DFT results

According to the RPA on formation and cohesion (on r²SCAN's orbitals), Ca2LiSi2 (space group P4/mbm, no. 127) has a RPA formation energy of -0.36 eV atom⁻¹ and an E_coh (RPA) of 3.05 eV atom⁻¹.
According to r²SCAN, Fe7Mn6 (space group R-3m, no. 166) has a modulus of rigidity (G) of 83 GPa and a tensile modulus of 201 GPa.
According to G0W0 with spin-orbit coupling, ordered Cd0.8Zn0.2Te (space group R3m, no. 160) has a calculated VBM–CBM gap of 1.5 eV. In the lab, Cd0.8Zn0.2Te (alloy, F-43m) shows an optical gap of 1.57 eV (300 K, transmission cut-on energy, optical transmission).
At the r²SCAN+rVV10 level, C3H5NS2 (space group P-1, no. 2) shows a net magnetic moment μ of 0.0 Bohr magnetons per atom.
According to derived from r²SCAN and from the RPA on the volume (on r²SCAN's orbitals), AgCa (space group Cmcm, no. 63) has a decrease in size with the random phase approximation of 1.1 %.
According to HSE, spinel Fe2O4Zn has a maximum local magnetic moment of 4.06 μB, a magnetic polarization J of 1.55 T and an energy of the lowest non-ferromagnetic order relative to the ferromagnetic state of 7 meV per magnetic atom. In the lab, it shows an ordered moment of 3 μB (single crystal, for Fe, 6 K, single-crystal neutron diffraction). In the lab, Fe2O4Zn (spinel, Fd-3m) shows a saturation magnetisation of 0.197 T (film, nanostructure, sputtered, annealed 400 C in air, nanocrystalline, cation-disordered, field in plane).
At the HSE level, AlTiTaO6 (space group P42nm) shows a calculated minimum vertical gap between the valence and conduction bands of 3.67 eV.
At the r²SCAN+rVV10 level, LiMoS2 (space group P-1, no. 2) shows a calculated density of 4.55 g/cc, a decomposition energy ΔE_d (compound minus competing phases) of 3 meV per atom and an atomisation energy per atom of 4.60 eV atom⁻¹.
At the r²SCAN level, the (110) surface of L10 GaTi shows a specific surface energy of 1.6 J/m^2.
At the r²SCAN level, H6Na2Nb (space group I4/mmm, no. 139) shows a formation energy from the elements of -0.2 eV atom⁻¹.
At the GGA-PBEsol level, the (21-30) surface of Li3V2Sb4 (space group P63/mmc) shows a work function Φ of 3.9 eV.
According to r²SCAN, Reuss's bound at 300 K, As4BeMgSi2 (space group I-4, no. 82) has a bulk modulus (Reuss bound) at 300 K calculated with r²SCAN of 71.3 GPa.
At the r²SCAN level, ClLa2N (space group R-3m, no. 166) shows a bulk modulus K of 75 GPa.
According to r²SCAN, the (103) surface of CdMn2O4 (space group I41/amd) has a specific surface energy of 0.9 J/m^2.
According to r²SCAN+rVV10, ordered WTe0.5S1.5 (space group P3m1, no. 156) has a calculated density of 8.30 g/cc, a decomposition energy ΔE_d (compound minus competing phases) of 69 meV per atom and an atomisation energy per atom of 5.40 eV atom⁻¹.
At the r²SCAN+U level, Fe2Li2O11Si4 (space group P-1, no. 2) shows a modulus of rigidity (G) of 44 GPa and a tensile modulus of 113 GPa.